Simulation summary

| Crystal | Symmetry | measured | Method | Remark | K/G | vl [km/s] | vt [km/s] | Average sound velocity [km/s] | T_Debye [K] | Amorphous limit of the lattice thermal conductivity [W/m·K] |
|---|---|---|---|---|---|---|---|---|---|---|
| rhombohedral La2OSeF2 | R-3m, #166 | - | r2SCAN meta-GGA | - | 2.06 | 5.12 | 2.78 | 3.10 | 349 | 0.85 |
| tetragonal BaFe2As2 (Ba122) | I4/mmm, #139 | Debye temperature = 297 K (in the antiferromagnetic phase, from the low-temperature heat capacity, on a single crystal) | r2SCAN meta-GGA | - | 1.66 | 4.20 | 2.42 | 2.69 | 288 | 0.65 |
| tetragonal Hf2TaZn | P4/mmm, #123 | - | r2SCAN meta-GGA | metallic, and in good metals electrons carry most of the heat | 3.04 | 3.81 | 1.82 | 2.05 | 228 | 0.58 |
| orthorhombic Zr2Ni2Cu | Immm, #71 | - | r2SCAN meta-GGA | metallic, and in good metals electrons carry most of the heat | 3.06 | 5.32 | 2.54 | 2.85 | 341 | 0.93 |
| orthorhombic LaPd2CuGa2 | Cmmm, #65 | - | r2SCAN meta-GGA | metallic, and in good metals electrons carry most of the heat | 2.76 | 4.46 | 2.21 | 2.48 | 283 | 0.73 |
| tetragonal WPd12In3 | P4/mmm, #123 | - | r2SCAN meta-GGA | metallic, and in good metals electrons carry most of the heat | 2.62 | 4.68 | 2.35 | 2.64 | 314 | 0.83 |
| monoclinic Hf7As4 | C2/m, #12 | - | r2SCAN meta-GGA | metallic, and in good metals electrons carry most of the heat | 1.91 | 4.49 | 2.49 | 2.77 | 309 | 0.74 |
| orthorhombic Pb2HgF6 | Immm, #71 | - | r2SCAN meta-GGA | - | 4.58 | 3.49 | 1.44 | 1.63 | 191 | 0.55 |
| TiHg | P4/mmm | - | r2SCAN meta-GGA | metallic, and in good metals electrons carry most of the heat | 2.17 | 4.06 | 2.17 | 2.43 | 273 | 0.67 |
| rhombohedral C8H24As6BiN2RbS12 | R-3, #148 | - | r²SCAN+rVV10 | - | 1.47 | 3.34 | 2.00 | 2.21 | 272 | 0.70 |
| orthorhombic MgRhSn2 | Cmcm, #63 | - | r2SCAN meta-GGA | metallic, and in good metals electrons carry most of the heat | 2.33 | 4.46 | 2.33 | 2.61 | 284 | 0.68 |
| Hf2SbSe2 | R-3m | - | r²SCAN+rVV10 | metallic, and in good metals electrons carry most of the heat | 1.78 | 2.99 | 1.70 | 1.89 | 192 | 0.42 |
| orthorhombic CrPt5 | Cmmm, #65 | - | r2SCAN meta-GGA | metallic, and in good metals electrons carry most of the heat | 3.06 | 4.30 | 2.05 | 2.31 | 279 | 0.77 |
| orthorhombic MgSe2O5 (magnesium diselenite) | Pbcn, #60 | - | r2SCAN meta-GGA | - | 1.66 | 5.32 | 3.08 | 3.41 | 428 | 1.1 |
| rhombohedral K7SrLu2B15O30 | R32, #155 | - | r2SCAN meta-GGA | - | 2.74 | 5.12 | 2.54 | 2.85 | 355 | 0.99 |
| TlErSe2 | R-3m | - | r²SCAN+rVV10 | - | 1.70 | 3.29 | 1.89 | 2.10 | 206 | 0.43 |